Computed values

When a 2D sheet of TaS$_2$ (tantalum disulfide) is calculated with PBE, the lattice parameter along the a axis is 3.339 Å, the average nearest-neighbor distance ⟨d$_{NN}$⟩ is 2.482 Å, the vertical height h between the lowest and highest atoms is 3.127 Å, the minimum distance from Ta to its nearest neighbors is 2.482 Å and the longest Ta–neighbour distance in the first coordination sphere is 2.482 Å.
We ran PBE on ordered SnS$_{0.5}$Se$_{1.5}$ (P$\bar{3}$m1) (remark: doubtful) and found that its density of states N(E) averaged over approximately E$_F$ ± 0.4 eV is 0.397 states/eV per atom.
When ordered W$_{0.25}$Mo$_{0.75}$Te$_2$ (Imm2) (at 3 GPa) is calculated with HSEsol, the calculated energy band gap is 0.98 eV.
As measured, La2Ag2Ti3O10 (I4/mmm) has a volume of 12.43 Å³/atom (diffraction). When Ruddlesden–Popper La$_2$Ag$_2$Ti$_3$O$_{10}$ is calculated with MACE-MPA-0+D3(BJ) (machine-learned potential), the volume per atom is 12.5 Å³/atom.
We ran PET-OMat-S+D3(BJ) (machine-learned potential) on WSeTe (P$\bar{3}$m1) (P$\bar{3}$m1 ordering, 25% unlike pairs) and found that its volume per atom is 22.2 Å³/atom.
When Ta$_2$MoSi$_6$ (I4/mmm) is calculated with SCAN (remark: doubtful: it includes the strain energy of another functional's geometry), the formation energy per atom is -0.37 eV atom⁻¹.
We ran vdW-DF-C09 on ordered Sc$_{0.5}$Al$_{0.5}$N (P4/mmm) (+4.5% [100]/[001] shear strain) and found that its directional harmonic mean hole mass ⟨1/m$_h$*⟩⁻¹ is 0.319 m₀, its strain energy E$_s$ is 12.90 meV atom⁻¹ and its shear stress is 9.162 GPa.
When RuFe2Ni (P4/mmm) is calculated with PBEsol, the volume per atom is 11.5 Å³/atom.
When Zr$_2$HfO$_6$ (P$\bar{3}$m1) (at 7.5 GPa) is calculated with PBE, the directional harmonic mean hole mass ⟨1/m$_h$*⟩⁻¹ is 0.713 m₀.
When unstrained TiSi (Pnma) is measured, the density is 4.21 g/cm³ (X-ray). When TiSi (titanium monosilicide) (Cmmm) (+1.6% (010) biaxial strain) is calculated with PBEsol, the lattice parameter along the a axis is 3.689 Å, the unit-cell edge length b is 4.008 Å, the c is 3.846 Å, the ρ$_{calc}$ is 4.436 g cm⁻³, the average nearest-neighbor distance ⟨d$_{NN}$⟩ is 2.665 Å and the minimum distance from Si to its nearest neighbors is 2.665 Å.
When NbPt$_2$Te$_6$ (C2/m) is calculated with PBE+D3(BJ), the mean Te-site bond distance (CN = 3) is 2.739 Å.
When a 2D sheet of ordered GaSe$_{0.5}$S$_{0.5}$ (-0.5% equibiaxial in-plane strain) is calculated with r2SCAN (remark: doubtful), the ionization potential is 6.36 eV.
We ran SCAN on Ge$_5$C$_3$ (P$\bar{4}$3m) (remark: without LO-TO splitting) and found that its top zone-centre optical mode is 611 1/cm.
When Fe3PO7 (R3m) is measured, a = 8.006, c = 6.863 Å (rhombohedral, hexagonal setting, 300 K, powder X-ray diffraction) and the density is 4.06 g/cm³ (single crystal, 298 K, X-ray diffraction). When grattarolaite (Fe$_3$PO$_7$) (R3m) is calculated with PBEsol (remark: not the ground state), the lattice parameter along the a axis is 8.044 Å, the c is 6.919 Å, the ρ$_{calc}$ is 3.989 g cm⁻³ and the average nearest-neighbor distance ⟨d$_{NN}$⟩ is 1.740 Å.
We ran r2SCAN on SnGeSi$_2$O$_8$ (Pm) (-2.25% (100) biaxial strain) and found that its lattice parameter along the a axis is 4.459 Å, its unit-cell edge length b is 2.799 Å, its c is 8.665 Å, its ρ$_{calc}$ is 5.766 g cm⁻³, its average nearest-neighbor distance ⟨d$_{NN}$⟩ is 1.822 Å and its minimum distance from Sn to its nearest neighbors is 1.971 Å.
We ran PBEsol on Cu$_2$NiAg (R3m) and found that its bulk resistivity × MFP, basal plane is 7.102 10⁻¹⁶ Ω m² and its ρλ figure of merit for c-axis transport is 11.00 10⁻¹⁶ Ω m².